Calculated properties

When RbLaSe$_2$ [R$\bar{3}$m] is calculated with GGA-PBEsol, the electron effective mass m* is 0.60 m_0. When Co$_2$NiSi$_2$ [R3m] is calculated with PET-OMat-S (machine-learned potential), the cell volume per atom is 10.9 Å³/atom. When indium oxide [C2/m] (+1.5% equibiaxial strain in (001)) is calculated with GGA-PBEsol, the cell volume per atom is 12.5 Å³/atom. Measurements on unstrained In2O3 (R-3c) find a volume of 12.61 Å³/atom (diffraction). When Y2Ag [P-62m] (at 4 GPa) is calculated with LAK, the density of electronic states g(E) within roughly 0.2 eV on either side of the Fermi level is 0.585 states/eV per atom. We ran r2SCAN meta-GGA on hafnium titanate [P4/nmm] and found that its electron effective mass m* is 1.38 m_0. We ran rVV10 on MnBr2 [C2/m] and found that its G$_{Hill}$ is 11.18 GPa, its Hill Young's modulus E$_H$ is 29.04 GPa, its maximum local spin moment is 4.486 μ_B and its Poisson's ratio (Hill) is 0.299. In the lab, MnBr2 (trigonal, P-3m1) shows an ordered moment of 5 μB (for Mn, 1.35 K). When TiPd$_2$CoSi$_4$ [Pm] is calculated with GGA-PBEsol, the cell volume per atom is 13.6 Å³/atom. We ran HSE06 hybrid DFT on Hg$_2$Zn$_3$Se$_3$Te$_2$ [Cm] and found that its calculated E$_g$ is 0.83 eV. When MgPtPd$_2$ [P4/mmm] is calculated with PET-OMat-S (machine-learned potential), the formation energy from the elements is -0.52 eV atom⁻¹. When Ge$_2$TeS$_3$ [C2] (+1% [010] uniaxial strain) is calculated with GGA-PBEsol (remark: doubtful), the hole conductivity effective mass (directional harmonic mean) is 1.118 m_0. We ran PET-OMAD-S (machine-learned potential) on Mg$_2$AgAlTe$_4$ [I$\bar{4}$2m] (-1% equibiaxial strain in (100)) and found that its cell volume per atom is 31.4 Å³/atom. When ZrGeSi$_4$N$_8$ [I$\bar{4}$] is calculated with HSE06 hybrid DFT, the cell volume per atom is 10.7 Å³/atom. We ran r2SCAN meta-GGA on Ir$_5$Ag [P4/mmm] and found that its elastic stiffness c33 is 384.1 GPa, its elastic stiffness c44 is 135.5 GPa, its Poisson's ratio (Hill) is 0.281, its longitudinal sound velocity v$_l$ (polycrystalline) is 4.888 km/s, its transverse sound velocity v$_t$ of the polycrystalline aggregate is 2.697 km/s and its elastic-constant Debye temperature T$_D$ is 364.6 K. We ran MACE-MPA-0 (machine-learned potential) on SrCaPd2CuGe3 [P1] and found that its cell volume per atom is 20.7 Å³/atom. When LaCu$_3$O$_4$ [Pm$\bar{3}$n] (at p = 12 GPa) is calculated with WC, the calculated E$_g$ is 0.00 eV. We ran r2SCAN meta-GGA on Sn2HgZnS4 [Cm] and found that its formation energy from the elements is -0.45 eV atom⁻¹. We ran DFT-LDA on Cu$_9$InSn$_2$ [P$\bar{6}$m2] and found that its calculated E$_g$ is 0.00 eV. We ran PET-OMat-S (machine-learned potential) on α-AgGaO2 [R-3m] and found that its cell volume per atom is 12.5 Å³/atom. Experiment gives AgGaO2 (Pna21) a volume of 13.59 Å³/atom (293 K, diffraction). When A15 trimolybdenum silicide (+1.5% equibiaxial strain in (001)) is calculated with r2SCAN meta-GGA, the strain-induced change in total energy is 10.60 meV atom⁻¹ and the average of the two in-plane principal stresses (tension taken as positive) is 7.823 GPa. When Ca$_6$HfS$_8$ [Fm$\bar{3}$m] (+3% [111] uniaxial strain, lateral dimensions fixed) is calculated with MACE-MPA-0 (machine-learned potential), the strain-induced change in total energy is 5.944 meV atom⁻¹ and the tension-positive uniaxial stress is 2.564 GPa. We ran SevenNet-0 (machine-learned potential) on RuPdPt$_6$Ge$_4$ [Pm] and found that its cell volume per atom is 15.6 Å³/atom. When lithium [I4/mmm] is calculated with PET-MAD-S 1.6 (machine-learned potential), the cell volume per atom is 21.0 Å³/atom. Experimentally, Li (Im-3m) has a volume of 21.61 Å³/atom (293 K, diffraction). When Ba3Ag2P4 [C2/m] is calculated with GGA-PBEsol (remark: without LO-TO splitting), the highest phonon wavenumber at q = 0 (without LO–TO splitting) is 332 cm⁻¹. When MgBeZn$_2$Se$_4$ [Aem2] is calculated with HSE06 hybrid DFT, the energy relative to the I$\bar{4}$2m ordering is 7.420 meV atom⁻¹. We ran r²SCAN+D3(BJ) on Ta$_2$SnS$_4$Se$_2$ [P3m1] (-1.2% equibiaxial strain in (0001)) and found that its density of electronic states g(E) within roughly 0.2 eV on either side of the Fermi level is 0.656 states/eV per atom, its strain-induced change in total energy is 4.521 meV atom⁻¹ and its average of the two in-plane principal stresses (tension taken as positive) is -2.524 GPa. We ran MACE-MPA-0+D3(BJ) (machine-learned potential) on CO2-III [Cmce] and found that its formation energy from the elements is -1.51 eV atom⁻¹. We ran HSE12 on Ru7Co [Fm-3m] (+0.8% biaxial strain in the (001) plane) and found that its cell volume per atom is 12.9 Å³/atom. We ran GGA-PBEsol on WTi$_2$Ge$_2$Si$_4$ [C2/m] and found that its formation energy from the elements is -0.40 eV atom⁻¹. We ran HSE12s on Zr$_6$C [P$\bar{3}$1m] and found that its density of electronic states g(E) within roughly 0.2 eV on either side of the Fermi level is 0.540 states/eV per atom. We ran DFT-LDA on Sr$_4$Sb$_2$S [I4/mmm] and found that its hole conductivity effective mass (directional harmonic mean) is 0.290 m_0. When Cs$_2$Ge$_2$Se$_5$ [P2$_1$/c] is calculated with vdW-DF-C09, the formation energy from the elements is -0.78 eV atom⁻¹. We ran GGA-PBEsol on Zr$_2$Ni$_{12}$Si$_7$ [P$\bar{3}$] (-1.2% equibiaxial strain in (11$\bar{2}$0)) and found that its cell volume per atom is 12.0 Å³/atom.